Calculated properties

compound & symmetry & case & experimental value & functional & remark & result \\
\hline
C15 LuFe$_2$ & - & - & a = 7.217 Å (MgCu2 type) & PBE & - & cell length a 7.147 angstrom \\
Hf$_5$ZrN$_6$ & P$\bar{6}$2m & (10$\bar{1}$0) facet, t$_{film}$ = 9.5 Å & - & PBE & - & average nearest-neighbour interatomic distance 2.186 angstrom; geometric slab thickness excluding atomic radii 7.772 angstrom; smallest interatomic separation 2.071 angstrom \\
molybdenum disulphide & - & ultrathin sheet & - & PBE & - & electron affinity 4.2 eV \\
Zr$_8$C$_3$N$_5$ & Cmm2 & - & - & rSCAN & - & mean density of states in a window of roughly ±0.4 eV centred on E$_F$ 0.252 states/eV per atom \\
Zr$_4$Al$_2$CO & P$\bar{3}$m1 & - & - & PBEsol & - & mean density of states in a window of roughly ±0.4 eV centred on E$_F$ 0.454 states/eV per atom \\
Ba$_2$Sn & Pnma & - & - & PBE & - & cell length a 8.839 angstrom; unit-cell parameter b 5.685 angstrom; length of lattice vector c 10.71 angstrom; theoretical density 4.856 g cm⁻³; average nearest-neighbour interatomic distance 3.543 angstrom; smallest interatomic separation 3.503 angstrom \\
HfZrTi$_2$Si$_4$Ge$_4$ & P2 & - & - & r2SCAN & - & mean atomic volume 16 Å3/atom \\
germanium telluride & - & (11$\bar{2}$0)-oriented film, ≈13 Å thick, Ge → Pb substitution at the outermost Ge sites & - & PBE0@PBE & - & electron affinity 3.3 eV \\
HfTiSn$_2$S$_8$ & C2/m & - & - & PBEsol & - & speed of sound (shear waves, polycrystal) 2.434 km s⁻¹; elastic-constant Debye temperature T$_D$ 285.9 K \\
tellurium-I & - & (0001) facet, t$_{film}$ = 18.0 Å & Te (P3121): electron affinity 4.6 eV & PBEsol & - & electron affinity 5.0 eV \\
WMo$_2$VS$_3$O$_5$ & Cm & - & - & rVV10 & doubtful & mean density of states in a window of roughly ±0.4 eV centred on E$_F$ 0.191 states/eV per atom \\
CdSiCTe & R3m & (11-20) surface, 5.8 Å film & - & PBEsol & - & electron affinity 4.5 eV \\
ZrSn$_2$SiO$_8$ & Cm & - & - & PBE & doubtful: the cell and its end members may not have kept one structure & ZrSi$_3$O$_8$–ZrSn$_3$O$_8$ mixing energy (Fmm2 endmembers as reference) 8.226 meV/atom \\
AgPdAl2 & Fm-3m & - & - & PBE & - & mean density of states in a window of roughly ±0.4 eV centred on E$_F$ 0.207 states/eV per atom \\
GaVC2 & P63mc & - & - & PBE & - & cell length a 3.314 angstrom; length of lattice vector c 10.53 angstrom; theoretical density 4.798 g cm⁻³; average nearest-neighbour interatomic distance 1.925 angstrom; smallest interatomic separation 1.830 angstrom \\
ZrTiO4 & P2/c & (001) surface, 10.3 Å film & bulk ZrTiO4 (alloy, Pbcn): band gap 3.65 eV (diffuse reflectance at room temperature) & r2SCAN & - & theoretical minimum direct energy gap 2.717 eV \\
CsCl-type LiHg & - & Au incorporated on the Hg sublattice (AuHg), 1-in-16 replacement & - & PBEsol & doubtful & substitutional energy -0.2 eV \\
InAlN2 & P3m1 & (11-20) surface, 10.0 Å film & - & PBE & - & E$_{vac}$ − E$_{VBM}$ 5.3 eV \\
GaAl$_5$P$_6$ & Cm & Sn incorporated on the P sublattice (SnP) (site 2 of 6), 1-in-18 replacement & - & r2SCAN & doubtful: the moment doesn't fit the electron count, so bands are partly filled on this k-mesh & total spin magnetic moment of the cell 0.778 μB; largest local spin magnetic moment μ$_{spin}$ 0.261 μB \\
Be$_3$La$_2$AsP$_3$ & P$\bar{6}$m2 & - & - & AM05 & - & mean density of states in a window of roughly ±0.4 eV centred on E$_F$ 0.215 states/eV per atom \\
Sn$_3$Si$_5$ & Pmm2 & - & - & r2SCAN & - & cell length a 4.107 angstrom; unit-cell parameter b 4.147 angstrom; length of lattice vector c 11.82 angstrom \\
scandium aluminate & R3c & - & ScAlO3 (Pnma): volume 9.30 Å³/atom (283 K, diffraction) & MACE-MPA-0+D3(BJ) (machine-learned potential) & - & mean atomic volume 10 Å3/atom \\
Hg2Mg2S3Se & P3m1 & Al substituting for Hg (site 1 of 2), 12.5% Al & - & r2SCAN & - & theoretical maximum bandgap in the neighbourhood of the Fermi energy 0.970 eV; theoretical HOMO-LUMO energy gap ΔE$_{HL}$ 0.000 eV \\
PdNiB & Pmn2$_1$ & - & - & SevenNet-0 (machine-learned potential) & - & ΔH$_f$ -0.2 eV/atom \\
LuGaO$_3$ & R3c & - & - & PBE & - & mean atomic volume 12 Å3/atom \\
alpha-SnSe & Pnma & sheet, 4 layers & SnSe (alpha phase, Pnma): band gap 1.4 eV (few layers, film, 6 layers, 4.2 K, scanning tunneling spectroscopy) & LDA & - & theoretical band gap E$_g$ 0.6 eV \\
Ge3SSeTe & Cm, #8 & (010) surface, 6.0 Å thick film & - & rev-vdW-DF2 & - & electron affinity 4.5 eV \\
Ta$_2$S$_5$ & Pmmn & (010) facet, t$_{film}$ = 15.0 Å & - & WC & - & work function 5.2 eV \\
Ga$_2$AlP$_3$ & Imm2 & - & - & HSE06@PBE & - & theoretical band gap E$_g$ 2.3 eV \\
In4GaP4As & Cm & (010) surface, 4.1 Å film & - & SCAN & - & electron affinity 3.7 eV \\
PdNi$_3$ & Pmmm & (110) facet, t$_{film}$ = 8.3 Å & - & MEAM (force field) & - & surface energy per unit area 1.5 J m⁻² \\
trinickel tetrasulfide & I4$_1$/amd & Cu incorporated on the Ni sublattice (CuNi) (4-fold site), 1-in-12 replacement & - & r2SCAN & - & substitutional energy 0.4 eV \\